Simulation summary

Nowotny–Juza ZnLiN by HSE06+D3 => cell parameter a 4.791 Å; vs lab value: a = 4.877 Å (C1_b, ordered)
chalcopyrite AgInS2 (space group I-42d) by r2SCAN+D4 => cell parameter a 5.875 Å, length of lattice vector c 11.270 Å; vs lab value: a = 5.828, c = 11.19 Å (chalcopyrite, 298 K, low-temperature form)
BeSO4 (space group I-4) by rVV10 => cell parameter a 4.476 Å, length of lattice vector c 6.973 Å; vs lab value: a = 4.493, c = 6.894 Å (tetragonal)
In2BaO4 (space group P21/c) by LAK => cell parameter a 10.530 Å, unit-cell parameter b 5.905 Å, length of lattice vector c 14.628 Å, lattice angle β 110.00 deg
FeB-type ThSi by optB86b-vdW => cell parameter a 7.945 Å, unit-cell parameter b 4.121 Å, length of lattice vector c 5.879 Å; vs lab value: a = 7.88, b = 4.15, c = 5.89 Å (diffraction, on the paper's own axes)
HoCoO3 (space group Pnma) by revPBE => cell parameter a 5.527 Å, unit-cell parameter b 7.423 Å, length of lattice vector c 5.164 Å; vs lab value: a = 5.416, b = 7.375, c = 5.144 Å (diffraction, on the paper's own axes)
CuHg(SeO3)2 (space group P21/c) by PBE0 => cell parameter a 7.566 Å, unit-cell parameter b 10.758 Å, length of lattice vector c 7.567 Å, lattice angle β 95.41 deg
bcc Mo by vdW-DF-cx => cell parameter a 3.135 Å; vs lab value: a = 3.147 Å (powder, 298 K, X-ray diffraction)
VAgRb2S4 (space group Fddd) by vdW-DF2 => cell parameter a 6.055 Å, unit-cell parameter b 13.660 Å, length of lattice vector c 23.453 Å; vs lab value: a = 5.82, b = 13.359, c = 23.184 Å (diffraction, on the paper's own axes)
CdI2-type MnI2 by optB88-vdW => cell parameter a 4.129 Å, length of lattice vector c 6.794 Å; vs lab value: a = 4.16 Å
cubic SrTiO3 (space group Pm-3m) by HSEsol => cell parameter a 3.864 Å; vs lab value: a = 3.9 Å (cubic)
FeOCl (space group Pmmn) by PBE+U => cell parameter a 3.353 Å, unit-cell parameter b 3.825 Å, length of lattice vector c 8.970 Å; vs lab value: a = 3.79 Å (on the paper's own axes)
hexagonal Na3Sb (space group P63/mmc) by LDA => cell parameter a 5.213 Å, length of lattice vector c 9.261 Å; vs lab value: a = 5.36, c = 9.5 Å (α, hexagonal)
inverse Heusler CoFe2Si by LDA => cell parameter a 5.475 Å; vs lab value: a = 5.64 Å (polycrystal, 295 K, powder X-ray diffraction)
scheelite-type WBaO4 by r2SCANh => cell parameter a 5.642 Å, length of lattice vector c 12.654 Å; vs lab value: a = 5.614, c = 12.715 Å (scheelite, 303 K, X-ray powder diffraction)
cerussite (PbCO3) (space group Pnma) by BEEF-vdW => cell parameter a 6.367 Å, unit-cell parameter b 5.277 Å, length of lattice vector c 8.582 Å; vs lab value: a = 6.147, b = 5.183, c = 8.499 Å (diffraction, on the paper's own axes)
CdP4 (space group P21/c) by vdW-DF2 => cell parameter a 5.490 Å, unit-cell parameter b 5.355 Å, length of lattice vector c 7.945 Å, lattice angle β 100.21 deg; vs lab value: a = 5.27, b = 5.19, c = 7.66 Å (X-ray diffraction, on the paper's own axes)
scheelite WSrO4 by revPBE => cell parameter a 5.550 Å, length of lattice vector c 12.351 Å; vs lab value: a = 5.417, c = 11.951 Å (powder, diffraction)
orthorhombic FeLuO3 by revPBE => cell parameter a 5.626 Å, unit-cell parameter b 7.717 Å, length of lattice vector c 5.253 Å; vs lab value: a = 5.547, b = 7.565, c = 5.213 Å (diffraction, on the paper's own axes)
SmCrO3 (space group Pnma) by PBE0 => cell parameter a 5.521 Å, unit-cell parameter b 7.627 Å, length of lattice vector c 5.338 Å; vs lab value: a = 3.812 Å (perovskite, cubic or pseudocubic cell, on the paper's own axes)
LaCsP4O12 (space group P21) by r2SCAN+D3 => cell parameter a 7.233 Å, unit-cell parameter b 9.295 Å, length of lattice vector c 8.827 Å, lattice angle β 99.33 deg
hexagonal CrSi2 by vdW-DF2 => cell parameter a 4.493 Å, length of lattice vector c 6.443 Å; vs lab value: a = 4.42, c = 6.35 Å (C40)
C15 Zn2Hf (space group Fd-3m) by RPBE => cell parameter a 7.426 Å; vs lab value: a = 7.32 Å (experimental value quoted from Drašner and Blažina)
NdTe2 (space group P4/nmm) by rev-vdW-DF2 => cell parameter a 4.477 Å, length of lattice vector c 9.127 Å; vs lab value: a = 4.413, c = 9.026 Å (diffraction)